Computed values

InGa2AlP4 (space group Amm2, orthorhombic) (-3% equibiaxial strain in (100)) was studied in MACE-MPA-0 (machine-learned potential), where its E_strain equals 19.21 meV atom⁻¹ and its average of the two in-plane principal stresses (tension taken as positive) equals -4.572 GPa.

Within rev-vdW-DF2, Sn7ZnSe8 (space group Cm) is found to have a me* of 0.78 m₀.

Within r2SCAN, BaSb2 (space group P2_1/m, monoclinic) (remark: doubtful: it includes the strain energy of another functional's geometry) is found to have a heat of formation of -0.8 eV per atom.

CaSrTi2O6 (space group Pmm2) (-0.5% biaxial strain in the (001) plane) was studied in r²SCANh, where its computed bandgap equals 3.3 eV.

CoNiAl2 (space group Cmmm, orthorhombic) (+0.5% equibiaxial strain in (001)) was studied in PBE, where its cell volume per atom equals 12 Å^3/atom.

Within PBE, Ag4CuNiSn2 (space group Pm) (+2.4% biaxial strain in the (100) plane) is found to have a cell volume per atom of 18 Å^3/atom.

Within MACE-MPA-0 (machine-learned potential), Sr2HfRuO6 (space group P4/mmm, tetragonal) (remark: not the ground state) is found to have an incompressibility of 163 GPa.

Within r2SCAN, NbW2Ge3Si3 (space group I4mm, tetragonal) (+2% equibiaxial strain in (100)) (remark: doubtful) is found to have an E_strain of 12.10 meV atom⁻¹.

TaVS5 (space group I4mm, tetragonal) was studied in PBEsol, where its DOS near EF (about ±0.2 eV) equals 0.596 states/eV per atom.

Al6N5P (space group P3m1, trigonal) was studied in LDA (remark: doubtful: it includes the strain energy of another functional's geometry), where its heat of formation equals -1.4 eV per atom.

scheelite-type CeAsO4 was studied in MACE-MPA-0 (machine-learned potential), where its cell volume per atom equals 13 Å^3/atom. When CeAsO4 (P21/c) is measured, the volume is 13.64 Å³/atom (293 K, diffraction).

Within WC, spinel CdAl2S4 is found to have a computed smallest direct gap of 2.354 eV. Experiment gives CdAl2S4 (I-4) a band gap of 3.82 eV (single crystal, 295 K, transmittance and reflectance).

epsilon-Fe was studied in MACE-MPA-0 (machine-learned potential), where its cell volume per atom equals 10 Å^3/atom. Measurements on Fe (Im-3m) find a volume of 11.73 Å³/atom (diffraction).

Within LDA, ZrMoN2 (space group C2/m, monoclinic) (-1.6% equibiaxial strain in (001)) (remark: doubtful: the average over energy may be far from the value at the Fermi level itself, and can even change the other way) is found to have a DOS near EF (about ±0.4 eV) of 0.390 states/eV per atom.

Within vdW-DF-C09, wurtzite CdSe (-0.75% equibiaxial strain in (0001)) is found to have a minimum optical phonon frequency ω_min at the Γ point (imaginary modes negative) of 29.61 1/cm.

NaInClI (space group P4/mmm, tetragonal) was studied in PET-MAD-S 1.6 (machine-learned potential), where its cell volume per atom equals 34 Å^3/atom.

Within PBEsol, 4H-ZnSe is found to have a ρ of 5.348 g/cm^3, a mean nearest-neighbour distance of 2.440 Å, a lattice parameter a of 3.983 Å, a cell length c of 13.05 Å and an average nearest-neighbor distance at the 4-coordinate Se site of 2.442 Å. As measured, ZnSe (F-43m) has a density of 5.27 g/cm³ (Irtran 4).

m-HfO2 was studied in LDA, where its computed bandgap equals 3.9 eV. As measured, it has a band gap of 5.7 eV (monoclinic).

MgZnSn2O6 (space group R3, rhombohedral) ((0001)-plane biaxial strain: +2%, cell clamped out of plane) was studied in PBE+D3, where its E_strain equals 10.85 meV atom⁻¹ and its average of the two in-plane principal stresses (tension taken as positive) equals 7.023 GPa.

Within AM05, anti-CdCl2-type Cs2O (+2% equibiaxial strain in (0001)) is found to have a cell volume per atom of 37 Å^3/atom. As measured, unstrained Cs2O (R-3m) has a volume of 33.10 Å³/atom (diffraction).

Within PBE+D3(BJ), W2Mo2S3Te5 (space group Pm) (-0.75% uniaxial strain along [100]) is found to have an E_strain of 0.665 meV atom⁻¹ and a σ (uniaxial, tension positive) of -1.182 GPa.

Within PBEsol, a sheet of GeSe (+1.5% biaxial strain in its plane) is found to have a mean nearest-neighbour distance of 2.501 Å, an out-of-plane distance between the outermost atoms of 2.616 Å, a d_min(Se–first shell) of 2.501 Å and a maximum first-shell bond length around selenium of 2.677 Å.

Within SevenNet-0 (machine-learned potential), TiNb2TaO8 (space group Pm, monoclinic) ((010)-plane biaxial strain: +3.6%, cell clamped out of plane) is found to have an E_strain of 32.35 meV atom⁻¹ and an average of the two in-plane principal stresses (tension taken as positive) of 9.757 GPa.

Within PBEsol, InGaP2 (space group P3m1, trigonal) is found to have a heat of formation of -0.3 eV per atom.

KO3Br (space group R3m, rhombohedral) ((0001)-plane biaxial strain: -3%, cell clamped out of plane) was studied in PBE, where its me* equals 0.80 m₀.

Si2GeC (space group P6_3mc, hexagonal) (+4.5% equibiaxial strain in (0001)) was studied in GFN1-xTB (tight binding), where its cell volume per atom equals 18 Å^3/atom.

Within PBEsol, Ba2TiSnO6 (space group Fm-3m) is found to have a static εr of 31.

Within r2SCAN, HfWO5 (space group Amm2, orthorhombic) (remark: doubtful: the gap is so narrow that the bands may be inverted) is found to have a hole effective mass (harmonic mean over directions) of 2.844 m₀.

Within PBE, Sc2CoIrO6 (space group C2/m) is found to have a cell volume per atom of 11 Å^3/atom.

In4SeS3 (space group P3m1, trigonal) was studied in PBE+D3(BJ), where its minimum optical phonon frequency ω_min at the Γ point (imaginary modes negative) equals 22.22 1/cm.

Cd2AuAg (space group Fm-3m, cubic) was studied in PET-OMAD-S (machine-learned potential), where its cell volume per atom equals 18 Å^3/atom. In the lab, it shows a volume of 18.35 Å³/atom (diffraction).

NdFe12C6 (space group R-3m, rhombohedral) was studied in PBE, where its lattice parameter a equals 9.171 Å and its cell length c equals 7.446 Å.